Calculated properties

Compound	Symmetry	Case	experiment	Functional	Remark	Result
3R-tungsten disulfide	R3m	free-standing 2D crystal, 5 layers	WS2 (R3m): ionisation energy = 5.74 eV (film, 1 layer)	DFT (LDA)	doubtful	ionisation energy 4.77 eV
CdZnO2	P3m1	-	-	DFT-PBE	-	lattice constant a 3.440 Å; lattice parameter c 11.37 Å
B2 MgPd	-	-	a = 3.16 Å (diffraction)	DFT-PBE	-	lattice constant a 3.184 Å; ρ_calc 6.723 g/cc; average distance from each atom to its closest neighbor 2.758 Å; shortest interatomic distance d_min 2.758 Å
(11-20)-oriented ferroelectric lithium niobate surface	-	5.2 Å film	bulk LiNbO3 (R3c): smallest direct gap = 4.0 eV (single crystal, 298 K, direct transition)	DFT-PBE	-	computed minimum direct band gap 3.570 eV
rhombohedral antimony selenide	-	free-standing 2D crystal, 2 layers	bulk Sb2Se3 (orthorhombic, Pnma): smallest direct gap = 1.17 eV (298 K)	r²SCAN+D4	-	computed minimum direct band gap 0.543 eV
CaCuAlSb2	P3m1	-	-	DFT-PBEsol	-	ΔEf -0.37 eV atom⁻¹
WO2	R3m	sheet, 1 layer	-	PET-OMAD-S+D3(BJ) (machine-learned potential)	-	cleavage energy Ecl 0.59 J/m2
ScGa3O6	R3	-	-	PW91	doubtful: it includes the strain energy of another functional's geometry	energy relative to the composition-weighted average of Sc2O3 and Ga2O3 in their R-3 forms 31.83 meV/atom
(100)-oriented orthorhombic ruthenium diboride surface	-	5.7 Å film	-	DFT-r2SCAN	-	WF 5.07 eV
(110)-oriented half-Heusler TiNiSi surface	-	9.9 Å film	-	DFT-PBE	-	ionisation energy 4.13 eV
C40 NbSi2	P6222	(0001) surface, 4.4 Å film	NbSi2 (P6222): work function = 4.18 eV (298 K)	PW91	-	WF 4.38 eV
ScBi3Sb4Se4Te8	-	free-standing 2D crystal	-	DFT-PBE	doubtful	conduction band minimum below the vacuum level 4.53 eV